Task: estimate the r2SCAN result for tetragonal Fe-In compound FeIn in P4/mmm, No. 123 (remark: doubtful: it relaxed to a cell whose proportions differ from the given one's by over 8%; without LO-TO splitting).
Answer: highest Γ-point phonon frequency 199 cm-1

Q: What does PBEsol give for Li3CuCl4 in I-42m (remark: without LO-TO splitting)?
A: The highest Γ-point phonon frequency is 377 cm-1.

Q: What does MACE-MPA-0 (machine-learned potential) give for hexagonal gold copper germanide (AuCu6Ge) in P-6m2, No. 187 (remark: without LO-TO splitting)?
A: The highest Γ-point phonon frequency is 208 cm-1.

Task: estimate the GFN1-xTB (tight binding) result for orthorhombic Ti3NbC2N2 in Cmmm, No. 65 (remark: without LO-TO splitting).
Answer: highest Γ-point phonon frequency 646 cm-1

Q: What does r2SCAN give for Cs2Li2TiTe4 in C222 (remark: without LO-TO splitting)?
A: The highest Γ-point phonon frequency is 355 cm-1.

Task: estimate the PET-OMAD-S (machine-learned potential) result for monoclinic NaHClBr in Cm, No. 8 (remark: without LO-TO splitting).
Answer: highest Γ-point phonon frequency 1242 cm-1

Task: estimate the HSE06 result for rhombohedral ordered Mg0.2Cd0.8S in R3m, No. 160 (-1.2% biaxial strain in the (11-20) plane) (remark: without LO-TO splitting).
Answer: highest Γ-point phonon frequency 378 cm-1

Q: What does PBEsol give for monoclinic barium strontium magnesium antimonide (Ba2SrMg2Sb4) in C2/m, No. 12 (on the lattice of Ba2SrMg2As4) (remark: without LO-TO splitting)?
A: The highest Γ-point phonon frequency is 300 cm-1.

Q: What does PBEsol give for A15 Ta3Au in Pm-3n, No. 223 (+1% uniaxial strain along [001]) (remark: without LO-TO splitting)?
A: The highest Γ-point phonon frequency is 208 cm-1.

Task: estimate the PBEsol result for rhombohedral Na-Ga compound Na5Ga2 in R-3m, No. 166 (remark: without LO-TO splitting).
Answer: highest Γ-point phonon frequency 174 cm-1

Task: estimate the PBEsol+D3(BJ) result for wurtzite MgSe in P63mc (-1% biaxial strain in the (0001) plane) (remark: without LO-TO splitting).
Answer: highest Γ-point phonon frequency 309 cm-1

Task: estimate the PET-OMAD-S+D3(BJ) (machine-learned potential) result for orthorhombic ordered Bi2Te1.5S1.5 in Pmn21, No. 31 (+0.75% shear strain between [010] and [100]) (remark: doubtful: it relaxed to a cell whose proportions differ from the given one's by over 8%; without LO-TO splitting).
Answer: highest Γ-point phonon frequency 255 cm-1

Q: What does r2SCAN give for B4 ZnO (+4.5% shear strain between [1-100] and [11-20]) (remark: without LO-TO splitting)?
A: The highest Γ-point phonon frequency is 543 cm-1.
Experimentally, ZnO (P63mc) has a highest zone-centre phonon of 552 cm⁻¹ (the silent B1 mode, at 10 K, by inelastic neutron scattering, on a single crystal).

Q: What does r2SCAN give for orthorhombic Ga5As4Bi in Imm2, No. 44 (remark: without LO-TO splitting)?
A: The highest Γ-point phonon frequency is 261 cm-1.

Task: estimate the PBEsol result for orthorhombic Si2Ge3C in Imm2, No. 44 (at 10 GPa) (remark: without LO-TO splitting).
Answer: highest Γ-point phonon frequency 705 cm-1

Q: What does HSE12s give for MgLaCu2 in Fm-3m (+1.2% biaxial strain in the (111) plane) (remark: without LO-TO splitting)?
A: The highest Γ-point phonon frequency is 208 cm-1.

Q: What does MACE-MPA-0 (machine-learned potential) give for tetragonal Ga5NAs4 in I-4, No. 82 (remark: without LO-TO splitting)?
A: The highest Γ-point phonon frequency is 365 cm-1.

Task: estimate the PBEsol result for orthorhombic hafnium molybdenum germanide (HfMoGe) in Pnma, No. 62 (+4.5% biaxial strain in the (100) plane, other dimensions held) (remark: without LO-TO splitting).
Answer: highest Γ-point phonon frequency 257 cm-1

Q: What does r2SCAN+rVV10 give for orthorhombic ordered PbSnS1.5Te0.5 in Amm2, No. 38 (remark: without LO-TO splitting)?
A: The highest Γ-point phonon frequency is 269 cm-1.

Q: What does HSE06+D3 give for Sn3S2Se4 in P-3m1 (+4.5% biaxial strain in the (0001) plane, other dimensions held) (remark: without LO-TO splitting)?
A: The highest Γ-point phonon frequency is 302 cm-1.

Task: estimate the MACE-MPA-0 (machine-learned potential) result for Ru2Rh3Al5 in P4/mmm (remark: without LO-TO splitting).
Answer: highest Γ-point phonon frequency 359 cm-1

Task: estimate the PBEsol result for orthorhombic Ta-Rh compound Ta3Rh5 in Cmmm, No. 65 (+1.6% biaxial strain in the (001) plane, other dimensions held) (remark: without LO-TO splitting).
Answer: highest Γ-point phonon frequency 197 cm-1

Q: What does r2SCAN give for rhombohedral zinc tin chloride (ZnSnCl6) in R-3, No. 148 (remark: without LO-TO splitting)?
A: The highest Γ-point phonon frequency is 314 cm-1.

Task: estimate the GFN1-xTB (tight binding) result for trigonal ordered W0.5Mo0.5S1.75Se0.25 in P3m1, No. 156 (-1.5% biaxial strain in the (0001) plane) (remark: doubtful: it relaxed to a cell whose proportions differ from the given one's by over 8%; without LO-TO splitting).
Answer: highest Γ-point phonon frequency 454 cm-1